DFT results

alunite (KAl3(SO4)2(OH)6)
functional: revTPSS
formation energy per atom: -1.79 eV per atom
experiment: formation enthalpy -5169.7 kJ/mol (298.15 K)

A15 Mo3Si [Pm-3n]
functional: r2SCAN0
formation energy per atom: -0.35 eV per atom
experiment: formation enthalpy -117 kJ/mol (298 K)

Mg10Si3O14(OH)4 [Pnn2]
functional: DFT-r2SCAN
formation energy per atom: -2.70 eV per atom
experiment: Mg10Si3O14(OH)4 (superhydrous B, Pnnm): formation enthalpy -9328 kJ/mol (298 K, drop-solution calorimetry)

CsCl-type HfRh
functional: DFT-HSE06
formation energy per atom: -0.98 eV per atom
experiment: formation enthalpy -191.6 kJ/mol (experimental value quoted from Topor and Kleppa)

NaAsS2 [P21/c]
functional: BEEF-vdW
formation energy per atom: -0.65 eV per atom

CdI2-type MnI2
functional: HSE06, corrected for spin-orbit coupling
formation energy per atom: -0.93 eV per atom
experiment: formation enthalpy -59.3 kcal/mol, or -0.857 eV/atom (298 K)

Cu2MgSiS4 [Pmn21]
functional: BEEF-vdW
formation energy per atom: -0.73 eV per atom

gillespite I (BaFeSi4O10)
functional: DFT-PBE
formation energy per atom: -2.61 eV per atom